[MACE-MPA-0 (machine-learned potential)] tetragonal ordered Ba0.5Sr0.5NbO3 (P4/mmm, No. 123): shear modulus (VRH average) = 72.51 GPa, Young's modulus (Voigt–Reuss–Hill average) = 189.4 GPa, elastic tensor component C11 = 309.9 GPa, elastic tensor component C12 = 90.96 GPa, elastic tensor component C13 = 88.85 GPa, elastic tensor component C33 = 307.7 GPa
[MACE-MPA-0 (machine-learned potential)] tetragonal FeMn2CSn (P4/mmm, No. 123): shear modulus (VRH average) = 75.92 GPa, Young's modulus (Voigt–Reuss–Hill average) = 192.2 GPa, elastic tensor component C11 = 259.4 GPa, elastic tensor component C12 = 46.75 GPa, elastic tensor component C13 = 83.05 GPa, elastic tensor component C33 = 294.3 GPa
[CHGNet 0.3.0 (machine-learned potential)] B2 AlRh (Pm-3m, No. 221): shear modulus (VRH average) = 44.56 GPa, Young's modulus (Voigt–Reuss–Hill average) = 121.4 GPa, elastic tensor component C11 = 188.3 GPa, elastic tensor component C12 = 126.2 GPa, elastic tensor component C44 = 56.78 GPa, ν_VRH = 0.362
[PET-MAD-S 1.6 (machine-learned potential)] Cu2O (Pn-3m): shear modulus (VRH average) = 9.36 GPa, Young's modulus (Voigt–Reuss–Hill average) = 27.42 GPa, elastic tensor component C11 = 145.8 GPa, elastic tensor component C12 = 119.0 GPa, elastic tensor component C44 = 7.35 GPa, ν_VRH = 0.464 [experiment: shear modulus 10.3 GPa (Cu2O type, 293 K, Hill average from single-crystal elastic constants, ultrasonic pulse), Young's modulus 30.1 GPa, C11 121 GPa (cuprite, simple cubic, quoted earlier experiment), C12 108.6 GPa (cuprite, 293 K), C44 13.6 GPa (cuprite, 293 K), Poisson's ratio 0.454 (single crystal, ultrasonic)]
[MACE-MPA-0 (machine-learned potential)] Na3H6AsO7 (R3): shear modulus (VRH average) = 20.86 GPa, Young's modulus (Voigt–Reuss–Hill average) = 53.55 GPa, elastic tensor component C11 = 65.39 GPa, elastic tensor component C12 = 24.74 GPa, elastic tensor component C13 = 25.80 GPa, elastic tensor component C33 = 91.64 GPa
[PET-MAD-S 1.6 (machine-learned potential)] trigonal TaSi3C2Ge2 (P3m1, No. 156): shear modulus (VRH average) = 49.41 GPa, Young's modulus (Voigt–Reuss–Hill average) = 133.1 GPa, elastic tensor component C11 = 189.4 GPa, elastic tensor component C12 = 87.41 GPa, elastic tensor component C13 = 124.9 GPa, elastic tensor component C33 = 307.4 GPa
[PET-OMAD-S (machine-learned potential)] tetragonal Sc6CdB2Sb (P4/mmm, No. 123): shear modulus (VRH average) = 55.63 GPa, Young's modulus (Voigt–Reuss–Hill average) = 134.9 GPa, elastic tensor component C11 = 178.4 GPa, elastic tensor component C12 = 29.09 GPa, elastic tensor component C13 = 28.00 GPa, elastic tensor component C33 = 176.5 GPa
[MEAM (force field)] CoCu (Imma): shear modulus (VRH average) = 70.78 GPa, Young's modulus (Voigt–Reuss–Hill average) = 187.7 GPa, maximum zone-centre vibrational frequency of the computational cell = 239.7 cm⁻¹, energy relative to the R-3m ordering = 30.62 meV per atom, ν_VRH = 0.326, longitudinal wave speed c_L in a polycrystal = 5.604 km s⁻¹